Calculated properties

tetragonal Th2Al [I4/mcm], (101) slab, 11.2 Å thick; r2SCAN+SOC; work function Φ: 3.17 eV
Ag, (11-20) film, about 7 Å thick; DFT-PBEsol; work function Φ: 4.39 eV
hexagonal TaV2Nb3N6 [P-62m], (10-10) slab, 13.0 Å thick; MS2; work function Φ: 4.20 eV
LaGaAl, thin (100)-oriented layer, ~13 Å thick, indexed on the ordered crystal's axes, outermost Al replaced by Zn; DFT-PBE; work function Φ: 3.12 eV
tetragonal Sr2CuO4 [I4/mmm], (001) slab, 12.4 Å thick; PBE+D3(BJ); work function Φ: 3.73 eV
Zr3Al, thin (111)-oriented layer, ~8 Å thick, outermost Al replaced by Tl; DFT-PBEsol; work function Φ: 4.17 eV
HfZrS2Te2, Zr_Hf^0 in a sheet, 36-atom supercell; DFT-PBE (remark: doubtful); work function Φ: 4.63 eV
orthorhombic Ba2PdO3 [Immm], (100) slab, 9.7 Å thick; DFT-PBE; work function Φ: 2.49 eV
rhombohedral graphite (carbon) [R-3m], 2D sheet, 4-layer-thick film; DFT (LDA) (remark: doubtful); work function Φ: 4.45 eV; vs observed: C (epitaxial graphene on buffer layer, P63/mmc): work function = 4.28 eV (monolayer, XPEEM photoemission threshold)
trigonal NiTeSe [P3m1], (11-20) slab, 9.2 Å thick; DFT (LDA); work function Φ: 5.00 eV
trigonal In3TeSeS [P3m1], (11-20) slab, 8.3 Å thick; DFT-PBE; work function Φ: 4.21 eV
trigonal PdNiIn3 [P3m1], (11-20) slab, 4.4 Å thick; DFT-r2SCAN; work function Φ: 4.40 eV
HfZrSi4 [Amm2], (010) surface, 5.5 Å film; DFT-PBE; work function Φ: 4.48 eV
trigonal ZnAl2 [P-3m1], (10-10) slab, 7.3 Å thick; PBE+D3; work function Φ: 4.10 eV
C54 TiSi2 [Fddd], (010) surface, 10.2 Å film; vdW-DF-C09; work function Φ: 4.55 eV; vs observed: TiSi2 (Fddd): work function = 3.95 eV
HfSeTe, Nb_Hf in a sheet, with 8.33% niobium; DFT-PBE (remark: doubtful); work function Φ: 4.85 eV
tetragonal TaVN [P4/nmm], (100) slab, 6.1 Å thick; DFT-r2SCAN (remark: doubtful); work function Φ: 3.90 eV
pyrite-type palladium diselenide, (010) slab, 9.4 Å thick; DFT-PBE; work function Φ: 4.65 eV; vs observed: PdSe2 (puckered pentagonal layered, Pbca): work function = 4.88 eV (film, 20 layers, Kelvin probe force microscopy)
face-centered cubic iridium, (110) slab, 8.2 Å thick; DFT-PBE; work function Φ: 4.98 eV; vs observed: work function = 5.42 eV (fcc, single crystal, (110) face, field emission retarding potential)
PdAs2 [I4/mmm], sheet, 1 layer; PBE+D3(BJ); work function Φ: 4.38 eV
FeCo2Ni2, thin (100)-oriented layer, around 11 Å in thickness, indices relative to the ordered structure's axes; DFT-r2SCAN; work function Φ: 4.56 eV
rhombohedral NbSTe [R3m], 2D sheet, 3-layer-thick film; PBE+D3(BJ) (remark: doubtful); work function Φ: 5.20 eV
MnP-type nickel monosilicide [Pnma], (100) slab, 10.4 Å thick; revPBE; work function Φ: 4.62 eV; vs observed: NiSi (Pnma): work function = 4.82 eV
monoclinic ordered Sc0.5In0.5N [C2/m], (010) slab, 4.9 Å thick; DFT-PBEsol; work function Φ: 3.90 eV
rhombohedral HfSiC2 [R3m], (11-20) slab, 4.9 Å thick; DFT (LDA); work function Φ: 3.74 eV
TiNbO4 [I-4m2], (100) surface, 7.9 Å film; WC; work function Φ: 3.78 eV
TaWN2 [P-6m2], (11-20) surface, 7.3 Å film; DFT-PBEsol; work function Φ: 4.61 eV
PdTa2Se5, V_Pd^0 in a sheet, 32-atom supercell; DFT-r2SCAN; work function Φ: 5.27 eV
NbWSe4 [Cm], sheet, 3 layers; rev-vdW-DF2; work function Φ: 5.60 eV
orthorhombic ZrTiN [Cmmm], (010) slab, 15.4 Å thick; DFT-PBE; work function Φ: 3.31 eV
GeSb2SeTe3, Sn_Sb (next to 6 Te) in a sheet, with 25% tin; PBE+D2 (remark: doubtful); work function Φ: 4.54 eV
TiSnSSe3 [Pm], sheet, 3 layers; PBE+D3(BJ); work function Φ: 5.73 eV